Simulation summary

According to CHGNet 0.3.0 (machine-learned potential), rock-salt lanthanum monosulfide [Fm-3m] has a volume of 25.4 A^3/atom. When it is measured, the volume is 24.24 Å³/atom (diffraction).
According to GGA-PBE, MoWSb2 [P-3m1] has a volume of 21.7 A^3/atom.
At the GGA-PBEsol level, AlMo₂N₃ [Immm] (at 8 GPa) shows a volume of 9.1 A^3/atom.
At the LDA level, MgPb2Zn3Se6 [P31m] shows a volume of 26.4 A^3/atom.
At the GGA-PBEsol level, ZnBeS₂ [R3m] (under biaxial strain of +3% in the (0001) plane) shows a volume of 17.4 A^3/atom.
According to PBE+D3(BJ), copper(II) selenide [P4/nmm] (under biaxial strain of +1.6% in the (001) plane) has a volume of 18.3 A^3/atom. In experiments on unstrained CuSe (P63/mmc), the volume is 19.31 Å³/atom (diffraction).
According to r²SCAN, δ3-molybdenum mononitride (uniaxial strain ∥ [1-100]: -2%) has a volume of 10.0 A^3/atom. In experiments on unstrained MoN (P63mc), the volume is 10.01 Å³/atom (diffraction).
At the GFN1-xTB (tight binding) level, Al2PAs [R3m] shows a volume of 21.4 A^3/atom.
According to PET-OMat-S (machine-learned potential), GeSi₅ [C2/m] (under biaxial strain of +1.2% in the (100) plane) has a volume of 21.2 A^3/atom.
At the PBE+U level, Fe₄NiCrO₈ [Imm2] shows a volume of 11.2 A^3/atom.
According to GGA-PBE, AgTe [P6₃/mmc] has a volume of 25.5 A^3/atom. Experimentally, AgTe (Pnma) has a volume of 25.74 Å³/atom (diffraction).
At the MACE-MPA-0 (machine-learned potential) level, SnAg₂Cl₆ [P4/mnc] shows a volume of 29.6 A^3/atom.
According to Stillinger-Weber (force field), Cd2ZnTe3 [Cm] (+0.5% uniaxial strain along [001]) has a volume of 32.1 A^3/atom.
At the PET-OMAD-S (machine-learned potential) level, Ti8Al4CN3 [P2/m] (+3% biaxial strain in the (001) plane) shows a volume of 13.6 A^3/atom.
At the GGA-PBEsol level, fcc indium shows a volume of 25.7 A^3/atom. Experiment gives In (I4/mmm) a volume of 26.14 Å³/atom (diffraction).
At the PET-OMAD-S (machine-learned potential) level, Al₂BP₃ [C222] shows a volume of 17.2 A^3/atom.